{"compound": "zirconium molybdenum nitride (ZrMoN2)", "space_group": "Pnma", "method": "r²SCAN", "net spin moment [μ_B/atom]": 0.0}
{"compound": "Zr-Cr compound ZrCr2", "space_group": "I41/amd", "system": "(101) surface", "method": "r²SCAN", "surface energy γ [J/m^2]": 2.0}
{"compound": "calcium nickel hydride (CaNiH3)", "space_group": "Pm-3m", "method": "r²SCAN", "bulk modulus [GPa]": 101}
{"compound": "tin tantalum selenide (Sn2TaSe2)", "space_group": "Fmm2", "method": "rev-vdW-DF2", "net spin moment [μ_B/atom]": 0.0}
{"compound": "ScGe3", "space_group": "Cmcm", "method": "the RPA on the rivals' mixture (on r2SCAN's orbitals)", "RPA energy relative to competing phases [meV atom⁻¹]": 69}
{"compound": "Lu-Pd-Ag compound LuPd2Ag2", "space_group": "C2/m", "system": "spin-orbit: if heavy", "method": "the bands' velocities (r2SCAN, with PBEsol's spin-orbit correction)", "r²SCAN intraband plasma frequency with spin-orbit coupling correction, if any [eV]": 5.23}
{"compound": "cesium holmium cobalt selenide (CsHoCoSe3)", "space_group": "Cmcm", "method": "r2SCAN+rVV10", "theoretical density [g/cc]": 5.66, "energy above the convex hull of competing phases [meV atom⁻¹]": -16}
{"compound": "Bi2GeTe4", "space_group": "R-3m", "method": "r2SCAN+rVV10", "volume [Å3/atom]": 32, "experimental value": "volume = 29.61 Å³/atom (diffraction)"}
{"compound": "Ca4GeSi", "space_group": "Cmmm", "method": "Meep, on r2SCAN", "WGP extinction ratio at 365 nm [dB]": 13.4, "wire grid polarizer transmission (365 nm) [%]": 58}
{"compound": "magnesium platinum oxide (Mg2Pt3O8)", "space_group": "C2/m", "method": "r²SCAN", "net spin moment [μ_B/atom]": 0.0}
{"compound": "Y2W3O12", "space_group": "Pba2", "method": "r²SCAN", "κ_lat along the highest-conductivity axis (T = 300 K, r²SCAN) [W/(m·K)]": 1.06}
{"compound": "LaSmTa2O8", "space_group": "C2", "method": "r²SCAN", "highest zone-centre vibrational wavenumber excluding the longitudinal-optical (LO) shift [cm⁻¹]": 811, "absolute Raman efficiency of the dominant line in the 120–400 cm⁻¹ window [10⁻⁹ per cm and steradian]": 170.1, "Raman area ratio A_peak/A_total (strongest peak within 120–400 cm⁻¹ over full spectrum) [%]": 19, "total Raman efficiency S_tot in the 120–400 cm⁻¹ window without LO lines [10⁻⁹ per cm and steradian]": 429.9}